crystal; symmetry; system; experimental value; functional; remark; result
orthorhombic WNb3Si8; No. 71; neutral Si vacancy (VSi) (site 3 of 3), relative to the pure elements, supercell of 36 atoms; -; GGA-PBE; -; E_f 3.06 eV
zinc-blende aluminum phosphide; No. 216; (110) surface plane, 11.6-Å-thick slab; -; r2SCAN+D3(BJ); doubtful: it includes the strain energy of another functional's geometry; specific surface energy 1.19 J m⁻²
orthorhombic ordered Ta0.5Nb0.5As0.5P0.5; No. 44; (100) surface plane, 11.8-Å-thick slab; -; GGA-PBE; -; work function Φ 4.69 eV
orthorhombic GaNiPdAs; No. 31; -; -; r²SCAN; -; "length of lattice vector a 3.479 Å; length of lattice vector b 5.653 Å; lattice constant c 6.062 Å; ρ_calc 8.628 g/cm3; mean nearest-neighbour (NN) spacing 2.399 Å; smallest interatomic separation 2.383 Å"
PdSe2; Pa-3; (110) surface, 4.4 Å film; bulk PdSe2 (Pbca): band gap = 0.4 eV (powder, resistivity); DFT-LDA; -; calculated VBM–CBM gap 0.00 eV
monoclinic ordered Sn0.25Ge0.75Te; No. 8; (010) surface plane, 6.3-Å-thick slab; -; GGA-PBEsol; -; IP 4.67 eV
orthorhombic ordered Na0.5Li0.5C; No. 44; (100) surface plane, 4.1-Å-thick slab; -; GGA-PBEsol; -; IP 4.68 eV
monoclinic BiSb3Se3Te3; No. 8; -; -; PBE+D3(BJ); -; volume 29.5 Å³/atom
rhombohedral ordered Ta0.6Nb0.4C; No. 166; -; -; GGA-PBEsol; -; mean density of states in a window of roughly ±0.4 eV centred on E_F 0.333 states/eV per atom
NaCl-type indium arsenide; -; (001) surface plane, 11.5-Å-thick slab; InAs (F-43m): surface energy = 0.43 J/m² (single crystal, (110) face, indentation); GGA-PBE; -; specific surface energy 0.25 J m⁻²
β-silver iodide; -; I-site Se (SeI), 1/18 substitution; -; DFT-LDA; doubtful: it includes the strain energy of another functional's geometry; substitution energy 1.36 eV
beta-tin nitride; -; (0001) surface plane, 6.9-Å-thick slab; bulk Sn3N4 (γ, spinel, Fd-3m): band gap = 1.55 eV; HSE; -; calculated VBM–CBM gap 0.87 eV
rhombohedral TaVC2; No. 166; vanadium-site W (W_V), x_W = 14.3%; -; GGA-PBEsol; -; mean density of states in a window of roughly ±0.4 eV centred on E_F 0.405 states/eV per atom
rhombohedral RhRu; No. 166; -; -; GGA-PBEsol; -; mean density of states in a window of roughly ±0.4 eV centred on E_F 1.066 states/eV per atom
orthorhombic ruthenium diboride; -; (100) surface plane, 4.3-Å-thick slab; -; GGA-PBEsol; doubtful; mean density of states in a window of roughly ±0.2 eV centred on E_F 0.456 states/eV per atom
BiSbTe3; Cm; -; -; PBE+D3(BJ); -; calculated E_LUMO − E_HOMO 0.084 eV
orthorhombic chromium trioxide; No. 40; O-site N (NO) (site 3 of 3), 1/24 substitution; -; r2SCAN+rVV10; doubtful; substitution energy 4.44 eV
MgCd3O4; Pm; -; -; GGA-PBEsol; -; volume 15.1 Å³/atom
monoclinic ordered Zr0.5Ti0.5O2; No. 13; (001) surface plane, 5.2-Å-thick slab; -; DFT-LDA; -; electron affinity (EA) 3.42 eV
tetragonal ZrFe2Si2; No. 139; (100) surface plane, 7.6-Å-thick slab; -; DFT-LDA; doubtful: it includes the strain energy of another functional's geometry; specific surface energy 3.11 J m⁻²
trigonal Zn2MgO3; No. 156; (11-20) surface plane, 8.2-Å-thick slab; -; r2SCAN+D3(BJ)-ATM; -; specific surface energy 1.41 J m⁻²
Sc4AlInN6; C2/m; (010) surface, 14.0 Å film; -; DFT-LDA; -; calculated lowest direct bandgap 0.548 eV
CsSbS2; P21/c; Cl substituting for S (6-fold site), 6.25% Cl; -; HSE06@PBE; doubtful; calculated largest E_g near the Fermi energy 1.328 eV
rhombohedral ordered CdSe0.5Te0.375S0.125; No. 160; -; -; Stillinger-Weber (force field); -; "elastic constant C44 24.68 GPa; highest Γ-point phonon frequency of the simulation cell 333.7 cm^-1; excess enthalpy over a mechanical mixture of R3m Cd2SeTe and R3m Cd2SeS 7.206 meV atom⁻¹"